First-principles data

Compound; Symmetry; Case; Theory; Remark; Result; observed
Cu2Al3; P-3m1; +0.8% biaxial strain in the (0001) plane; r²SCAN; -; "density of states within about 0.2 eV of the Fermi level 0.217 states/eV per atom; energy relative to the unstrained cell 1.687 meV/atom; mean in-plane stress, positive in tension 2.244 GPa"; -
LiHAs2O6; R32; -; r²SCAN; -; calculated smallest direct gap 1.340 eV; -
Bi2FeScO6; R3; -; MACE-MPA-0 (machine-learned potential); -; lowest optical phonon at the zone centre (negative if imaginary) 77.95 cm⁻¹; -
CoAgInSb; Pmn21; -; GGA-PBE; -; net magnetic moment 0.14 μB per atom; -
MnP-type iron arsenide; -; +1.2% biaxial strain in the (010) plane; r²SCAN; -; largest spin moment on one atom 1.946 μB; unstrained FeAs (MnP type, Pnma): ordered moment 0.51 μB (for Fe, double helix)
IrNiGe2; Pmc21; -; PET-OMat-S (machine-learned potential); -; lowest optical phonon at the zone centre (negative if imaginary) 86.84 cm⁻¹; -
Ga3AlO6; Cm; at 2 GPa; PBE0@PBE; -; calculated band gap 5.04 eV; Al0.5Ga1.5O3 (alloy, monoclinic beta, C2/m): band gap 5.15 eV (film, XPS energy loss onset)
CoMnCS; Pmn21; -; optB86b-vdW; -; density of states within about 0.2 eV of the Fermi level 0.603 states/eV per atom; -
HfAlC2; R-3m; -; GGA-PBE; -; formation energy -0.13 eV per atom; -
ScGaO3; R32; -; GGA-PBE; -; mean electron effective mass 0.43 electron masses; -
SbMnO3; I4mm; -; vdW-DF-cx; -; net magnetic moment 0.00 μB per atom; -
BaCaHf2O6; P4/mmm; at 10 GPa; r²SCAN; -; "lattice constant a 4.048 Å; lattice constant c 8.090 Å; density 7.897 g/cm³; mean distance to the nearest neighbour 2.177 Å"; -
Ag5Cl3Br2; Immm; -; GGA-PBEsol; -; formation energy -0.40 eV per atom; -
NiCuSn2; Pnnm; -; RPBE; -; density of states within about 0.2 eV of the Fermi level 0.439 states/eV per atom; -
Fe4O3F5; Amm2; -0.75% uniaxial strain along [010]; GGA-PBE; -; "longest distance from F to its first shell of neighbours 2.167 Å; mean transverse strain 0.162 %"; -
cubic calcium titanate; Pm-3m; -; GGA-PBEsol; -; mean electron effective mass 0.53 electron masses; -
LiScTa; P63/mmc; -; r²SCAN; -; density of states within about 0.2 eV of the Fermi level 1.237 states/eV per atom; -
TiTaCSi; R3m; -; LDA; doubtful: it includes the strain energy of another functional's geometry; formation energy -0.62 eV per atom; -
NbMoN2; P-6m2; at 7.5 GPa; rSCAN; -; density of states within about 0.2 eV of the Fermi level 0.374 states/eV per atom; -
rhombohedral NdOF; R-3m; -1.5% biaxial strain in the (0001) plane; GGA-PBEsol; -; "largest spin moment on one atom 2.829 μB; energy relative to the unstrained cell 4.889 meV/atom; mean in-plane stress, positive in tension -3.402 GPa"; -
ZrSnGe4Si2O16; Cm; -1.6% uniaxial strain along [001]; GGA-PBEsol; -; "hole mass (harmonic mean over directions) 1.457 m_e; energy relative to the unstrained cell 2.408 meV/atom; uniaxial stress, positive in tension -4.552 GPa"; -
Pd3Cu3Sn2; R3m; on the lattice of Co3Cu3Sn2; r2SCAN+rVV10; -; density of states within about 0.2 eV of the Fermi level 0.291 states/eV per atom; -
ScNbSn4; F222; +2% biaxial strain in the (010) plane; PET-OMat-S (machine-learned potential); -; volume 23.1 Å³ per atom; -
InGa2As3; Imm2; -; LAK; doubtful: it includes the strain energy of another functional's geometry; formation energy -0.46 eV per atom; -